Calculated properties

beta-bismuth tetratitanate, +0.5% [010] uniaxial strain / PBEsol / mean atomic volume: 12.1 Å^3/atom [observed: unstrained Bi2Ti4O11 (C2/m): volume 12.24 Å³/atom (diffraction)]
GaAl2P3 [P3m1], -0.8% uniaxial strain along [0001] / PET-OMAD-S+D3(BJ) (machine-learned potential) / mean atomic volume: 19.7 Å^3/atom
orthorhombic BePbPAs [I2_12_12_1, orthorhombic] / PBEsol / mean atomic volume: 21.7 Å^3/atom
trigonal Ga6Se5S [P3m1, trigonal] / HSE06+D3(BJ) / mean atomic volume: 23.1 Å^3/atom
orthorhombic Ga4NP2As [Pmm2, orthorhombic] / HSE06 / mean atomic volume: 18.3 Å^3/atom
B3PAsSb [Imm2] / PET-OMat-S (machine-learned potential) / mean atomic volume: 14.6 Å^3/atom
cubic Zr3VO [Pm-3m, cubic] / SCAN+rVV10 / mean atomic volume: 17.2 Å^3/atom
monoclinic Li4Sr3SnSiN6 [Cm, monoclinic] / MS0 / mean atomic volume: 13.3 Å^3/atom
Sc6As2PSe3 [C2/m], -1.2% uniaxial strain along [100] / PET-OMat-S (machine-learned potential) / mean atomic volume: 20.1 Å^3/atom
RbHI2 [C2/c] / r2SCAN+rVV10 / mean atomic volume: 40.5 Å^3/atom
cubic barium aluminum niobate (Ba2AlNbO6) [Fm-3m, cubic] / MACE-MPA-0+D3(BJ) (machine-learned potential) / mean atomic volume: 12.8 Å^3/atom
K6F4BrCl [C2/m] / r2SCAN+D3(BJ) / mean atomic volume: 24.0 Å^3/atom